Calculated properties

- Ir3SiGe in P2/c, (2+2) SL: DFT-r2SCAN average distance between Si and its 8 nearest neighbours 2.500 angstrom, average distance between Ge and its 8 nearest neighbours 2.548 angstrom
- CoF2 in P42/mnm: DFT-HSE06 largest local spin magnetic moment μ_spin 2.792 μ_B; vs experiment: ordered moment 2.57 μB (for Co, at a low temperature)